DFT results

Formula; Space group; Case; Functional; Remark; Volume [Å³/atom]; measured
CuAl2Se4; P-42m; -; mBEEF; -; 23.8; -
wurtzite CdS; P63mc; at 3 GPa; mBEEF; -; 24.6; CdS (P63mc) at ambient pressure: volume = 25.12 Å³/atom (diffraction)
GeBi2Se4; R-3m; at 1 GPa; rVV10; -; 27.5; -
GaAlAsBi; Pmc21; -; DFT (PBEsol); -; 27.0; -
B5N2P2As; I-4m2; at 7.5 GPa; BEEF-vdW; -; 9.4; -
Pb3SnS2Se2; Cmmm; at 2 GPa; r2SCAN+SOC; -; 26.4; -
In4GeP2S; I-42m; -; mBEEF; -; 26.9; -
PdNiGe; P4/nmm; -0.5% uniaxial strain along [001]; rMS-RPBEl; -; 13.4; -
PtTe2; Fd-3m; -; AM05; -; 28.8; PtTe2 (P-3m1): volume = 24.43 Å³/atom (diffraction)
CsRbAu2F8; Imm2; -; r2SCAN+D3(BJ)-ATM; -; 17.7; -
L10 VPt; -; +1% uniaxial deformation along [001]; PET-OMat-S (machine-learned potential); -; 14.3; unstrained VPt (P4/mmm): volume = 14.08 Å³/atom (diffraction)
SnTeH2; R-3m; -; rev-vdW-DF2; -; 17.6; -
In2GaAsSb2; P3m1; +1.5% biaxial strain in the (0001) plane; SG4; -; 31.0; -
Hg3SSe2; Cc; -; DFT-LDA; -; 27.0; -
InAl3PAs3; Pmm2; -; GFN1-xTB (tight binding); -; 22.8; -
MgGa2GeN4; Pmm2; -; r2SCAN meta-GGA; -; 11.6; -
LaYBi2; R-3m; -0.5% (10-10) biaxial strain; DFT (PBEsol); -; 32.6; -
MgTiPdIn; F-43m; -; HSE06 hybrid DFT; -; 17.7; -
HgPb3S2Te2; Cm; -; DFT (PBEsol); -; 32.4; -
PtNiCuAl3; P4mm; -; DFT-LDA; -; 12.7; -
Sr2AlNbO6; I4/m; -; DFT (PBEsol); -; 11.7; -
ZrFe4Au; F-43m; -0.5% biaxial strain in the (001) plane; HSE06 hybrid DFT; -; 14.7; -
In2Ga2SSe3; Pm; -1% biaxial strain in the (001) plane; PET-OMat-S+D3(BJ) (machine-learned potential); -; 25.7; -
Sb2O3; P21/c; -3.6% (010) biaxial strain; HSE06+D3(BJ); doubtful: it relaxed to a cell whose proportions differ from the given one's by over 8%; 16.2; unstrained Sb2O3 (Fd-3m): volume = 17.10 Å³/atom (diffraction)